DFT results

With DFT-PBE, we obtain for Zn substituting for In in InGaAl3N5 [R3m] (1 in 4) a theoretical largest spacing between adjacent energy levels near the Fermi level of 1.464 eV and a theoretical gap between the highest occupied and lowest unoccupied levels of 0.000 eV.

Calculations on N substituting for O (site 1 of 2) in GeSiO4 [C2221] (6.25% N) with PBE+D3(BJ) yield a theoretical largest spacing between adjacent energy levels near the Fermi level of 2.400 eV and a theoretical gap between the highest occupied and lowest unoccupied levels of 1.327 eV.

Calculations on a neutral Ga-on-Te antisite in Ga4TeSe3 [P3m1] (32-atom cell) with HSE03 (remark: doubtful) yield a theoretical largest spacing between adjacent energy levels near the Fermi level of 0.435 eV, a net spin magnetisation per cell of 0.000 μB and a highest spin moment of any atom of 0.000 μB.

Calculations on neutral antisite Bi on the Sb sublattice (BiSb) in kyawthuite (bismuth antimonate) (supercell size: 36 atoms) with HSE06@PBE yield a theoretical largest spacing between adjacent energy levels near the Fermi level of 3.522 eV and a theoretical gap between the highest occupied and lowest unoccupied levels of 3.522 eV.

Calculations on a neutral Se vacancy defect (VSe) (site 2 of 3) in Sn2SSe3 [P-1, No. 2] (supercell size: 24 atoms) with rev-vdW-DF2 yield a theoretical largest spacing between adjacent energy levels near the Fermi level of 0.365 eV and a theoretical gap between the highest occupied and lowest unoccupied levels of 0.365 eV.

With DFT-r2SCAN, we obtain for a neutral Sc vacancy (site 1 of 2) in Sc2GaAl3N6 [Cm] (36-atom cell) a theoretical largest spacing between adjacent energy levels near the Fermi level of 1.971 eV and a theoretical gap between the highest occupied and lowest unoccupied levels of 0.353 eV.

With DFT-PBEsol, we obtain for vanadium incorporated on the Ti sublattice (site 2 of 2) in zirconium titanium oxide ZrTi3O8 [C222, No. 21] (site fraction 1/9) a theoretical largest spacing between adjacent energy levels near the Fermi level of 1.884 eV and a theoretical gap between the highest occupied and lowest unoccupied levels of 0.263 eV.

Calculations on Ag incorporated on the Cd sublattice (AgCd) in Cu2CdSiSe4 [I-4, No. 82] (site fraction 1/4) with DFT-PBE yield a theoretical largest spacing between adjacent energy levels near the Fermi level of 0.468 eV and a theoretical gap between the highest occupied and lowest unoccupied levels of 0.000 eV.

Calculations on a neutral Ge vacancy defect (VGe) in Ge2SiN4 [I-42d, No. 122] (supercell size: 28 atoms) with DFT-HSE06 yield a theoretical largest spacing between adjacent energy levels near the Fermi level of 1.677 eV, a theoretical gap between the highest occupied and lowest unoccupied levels of 1.378 eV, a net spin magnetisation per cell of 4 μB and a highest spin moment of any atom of 0.548 μB.

With DFT (LDA), we obtain for rock-salt sodium fluoride [Fm-3m, No. 225] a theoretical largest spacing between adjacent energy levels near the Fermi level of 6.336 eV and a theoretical gap between the highest occupied and lowest unoccupied levels of 6.336 eV. Experiment gives it a band gap of 11.5 eV.

With DFT-HSE06, we obtain for Cd incorporated on the Al sublattice (CdAl) in a sheet of magnesium alanate (site fraction 1/8) (remark: doubtful) a theoretical largest spacing between adjacent energy levels near the Fermi level of 2.783 eV and a net spin magnetisation per cell of 1 μB.

With HSEsol, we obtain for Cd substituting for Al (site 2 of 3) in Be2Al3GaO8 [Pm] (1 in 9) a theoretical largest spacing between adjacent energy levels near the Fermi level of 3.455 eV, a theoretical gap between the highest occupied and lowest unoccupied levels of 1.357 eV, a net spin magnetisation per cell of 1 μB and a highest spin moment of any atom of 0.650 μB.